DFT results

Compound	Symmetry	Case	experiment	Functional	Average volume per atom [Å³ per atom]
V4N	Pm-3m	-0.5% biaxial strain in the (110) plane	-	r2SCAN meta-GGA	12.0
BaFeRhO6	P312	at 1.5 GPa	-	MACE-MPA-0 (machine-learned potential)	15.0
Ge5Se7	C2/m	+3% uniaxial strain along [100]	-	DFT (PBEsol)	22.2
GdY2Zn6Al6	Fmmm	-	-	HSE06 hybrid DFT	18.6
Hf4Ni3	P6/mmm, #191	-	-	DFT (PBEsol)	15.9
zinc antimonate	C2/m, #12	pressurized to 5 GPa	ZnSb2O6 (P42/mnm) at ambient pressure: volume = 11.19 Å³/atom (diffraction)	HSE06 hybrid DFT	11.8
Sc4PdNi3	R-3m	-	-	SG4	15.9
InBiS2	R-3m, #166	+2.4% equibiaxial strain in (0001)	-	WC	26.9
Ti10B5CSi4	Pm, #6	-	-	r2SCAN meta-GGA	13.3
Fe2Pt3Pd2	C2/m, #12	parallel spin alignment	-	DFT (PBEsol)	14.1
NbNiGe	Pnma, #62	-2% equibiaxial strain in (001)	-	PET-MAD-S 1.6 (machine-learned potential)	13.9
In4AlP3As2	Imm2	-	-	DFT (PBEsol)	25.3
TiNbCo5Pt	Pmm2, #25	-	-	PET-OMat-S (machine-learned potential)	12.4
Ga2In4P5As	P3m1, #156	-	-	PET-OMAD-S (machine-learned potential)	24.1
Mg2CaBN3	P6_3/mmc, #194	-	-	DFT (PBEsol)	14.2
Pt2Se3	R-3m, #166	-2% equibiaxial strain in (0001)	-	rev-vdW-DF2	19.9
BeMg2Se2Te	P3m1, #156	-	-	MACE-MPA-0 (machine-learned potential)	25.7
CaTiIrAl	P4/nmm, #129	-1% equibiaxial strain in (110)	-	r2SCAN meta-GGA	17.1
Hf4SnS7Se3	P3m1	+1.6% uniaxial strain along [11-20]	-	PET-OMat-S+D3(BJ) (machine-learned potential)	22.8
C6H7FO3	P1, #1	-	volume = 8.39 Å³/atom (150 K, diffraction)	r2SCAN+D3(BJ)	8.1
Co3Cu	P6_3/mmc, #194	-	-	TPSS	10.8
YMn3Ga9	C2/m, #12	uniaxial strain ∥ [001]: +1.5%	-	PET-OMat-S (machine-learned potential)	16.0
C5H5NO3S	P2_1/c, #14	-	volume = 10.26 Å³/atom (298 K, diffraction)	r2SCAN+D3(BJ)	9.5
V2Cu3	I4/mmm	-	-	r2SCAN meta-GGA	12.2
Ga6AsP5	C222, #21	-	-	DFT (PBEsol)	20.5
B4PNSb2	Pmm2, #25	-	-	DFT (PBEsol)	13.0
Mn2Ir3Ge	P-3m1, #164	pressurized to 6 GPa	-	HSE06 hybrid DFT	13.7
K3WO4F	P-43m	-	-	HSE06 hybrid DFT	20.5
Hg2GeS4	I-42m, #121	-	-	HSE06 hybrid DFT	25.7
Eu2NiCuAs2	P-6m2, #187	-	-	MACE-MPA-0 (machine-learned potential)	20.9
C6H13ClN2	Cmc2_1, #36	pressurized to 1 GPa	C6H13ClN2 (Cmc21) at ambient pressure: volume = 8.37 Å³/atom (120 K, diffraction)	rVV10	7.6
KClF6	R-3m	-	-	PET-MAD-S 1.6 (machine-learned potential)	14.8